First-principles data

With MACE-MPA-0 (machine-learned potential), we obtain for yttrium aluminum oxide (YAlO₃) in R32 a volume of 11.7 Å³/atom. Experimentally, YAlO3 (P63/mmc) has a volume of 12.34 Å³/atom (diffraction).
Calculations on zinc-blende GaP in F4̄3m (+2% uniaxial strain along [110], other dimensions held) with PET-OMat-S (machine-learned potential) yield a frequency of the lowest Γ-point optical mode (negative values denote imaginary frequencies) of 332.8 cm⁻¹.
With Stillinger-Weber (force field), we obtain for ordered ZnS₀.₅Se₀.₅ in P3m1 (-1% uniaxial strain along [11-20]) an E(ε) − E(0) of 0.605 meV atom⁻¹ and a uniaxial stress (tension positive) of -0.919 GPa.
Calculations on nickeline (NiAs) (-3% biaxial strain in the (0001) plane, other dimensions held) with GGA-PBE yield an average DOS within approximately ±0.2 eV of the Fermi level of 0.509 states/eV per atom, an E(ε) − E(0) of 26.57 meV atom⁻¹ and an average in-plane normal stress (+ tensile, − compressive) of -10.76 GPa.
Calculations on HfWN2 in P-3m1 with SevenNet-l3i5 (machine-learned potential) yield a formation energy of -0.76 eV atom⁻¹.
With HSEsol, we obtain for Ge1 Sb3 Te7 Y1 in P3m1 a computed lowest direct band-gap energy E_dir of 0.637 eV.
Calculations on face-centered cubic Ni with GGA-PBE yield a volume of 11.1 Å³/atom. In experiments on it, the volume is 10.94 Å³/atom (293 K, diffraction).
With SevenNet-0+D3(BJ) (machine-learned potential), we obtain for Cd2HgS2Se in P3m1 a volume of 26.7 Å³/atom.
With GGA-PBEsol, we obtain for LiTaO3 in R-3c a directionally averaged hole effective mass (harmonic mean) of 1.700 m_e.
With PBE0@PBE, we obtain for defect chalcopyrite HgGa₂Se₄ a computed lowest direct band-gap energy E_dir of 2.447 eV. When HgGa2Se4 (I-4) is measured, the smallest direct gap is 1.95 eV (thiogallate, 300 K, optical).
Calculations on copper indium aluminum oxide (CuIn₂Al₃O₈) in Cm with LDA yield a length of lattice vector a of 16.76 Å, a lattice constant b of 3.218 Å, a c-axis lattice parameter of 5.611 Å, a volumetric mass density of 5.540 g/cc, a mean nearest-neighbour (NN) spacing of 1.873 Å and a β angle of the conventional unit cell of 95.83 degrees.
With LDA, we obtain for ZrSeTe in R3m (remark: doubtful) an average DOS within approximately ±0.2 eV of the Fermi level of 0.332 states/eV per atom.
Calculations on sodium beryllium arsenide (NaBeAs) in P6₃/mmc with GGA-PBE yield a bulk modulus B of 45 GPa.
With GGA-PBE, we obtain for trigonal Te in P3121 a c33 of 63.64 GPa, a c44 of 29.23 GPa, a Poisson's ratio from the Hill-averaged bulk and shear moduli of 0.214, a v_L (polycrystal) of 2.588 km/s, a transverse elastic wave velocity in the polycrystal of 1.561 km/s and a θ_D from elastic constants of 157.1 K. When it is measured, the C33 is 71.7 GPa (single crystal), the C44 is 32.7 GPa (single crystal), the Poisson's ratio is 0.33 (hexagonal), the longitudinal speed of sound is 2610 m/s (hexagonal, 293 K), the transverse speed of sound is 1.41 km/s (polycrystal, 98% dense, ultrasonic pulse-echo) and the Debye temperature is 153 K (low temperature limit).
With RPBE+SOC, we obtain for a two-dimensional crystal of Ga1 Ge1 Sb1 Te4 (+2.4% biaxial strain in its plane) (remark: doubtful) a valence band maximum below the vacuum level of 5.00 eV.
With PET-OMat-S (machine-learned potential), we obtain for the In-Sn compound InSn₅ in F222 (+2% biaxial strain in the (001) plane) a volume of 28.8 Å³/atom.
Calculations on C2 Mg1 Na2 O6 in R3̄ with r²SCAN yield a volume of 10.4 Å³/atom. Measurements on C2 Mg1 Na2 O6 (R-3) find a volume of 10.52 Å³/atom (diffraction).
With GGA-PBEsol, we obtain for TeMoO6 in P4/mmm (at 2.5 GPa) an average DOS within approximately ±0.2 eV of the Fermi level of 0.090 states/eV per atom.
With GGA-PBEsol, we obtain for calcite-type NiCO₃ a largest single-site spin moment (m_max) of 1.509 μB. Experimentally, it has an ordered moment of 1.9 μB (for Ni, at 4.5 K, by neutron diffraction, on a powder).
With LDA, we obtain for zirconium telluride (ZrTe₂) in P3̄m1 a volume of 27.7 Å³/atom.
Calculations on double perovskite MgLa₂TiO₆ (+2.25% shear strain between [010] and [100]) with LDA (remark: doubtful) yield a directionally averaged hole effective mass (harmonic mean) of 1.157 m_e.
Calculations on the Fe-Pd-Ni compound Fe₂PdNi in P3m1 with EAM (force field) yield a frequency of the lowest Γ-point optical mode (negative values denote imaginary frequencies) of 64.53 cm⁻¹.
Calculations on lead titanium oxide (PbTiO₃) in R32 (on the lattice of PbSnO3) with GLLB-SC yield a computed lowest direct band-gap energy E_dir of 2.086 eV.
With GGA-PBEsol, we obtain for Co4SiGe3 in R3 (+2% biaxial strain in the (0001) plane) a volume of 11.9 Å³/atom.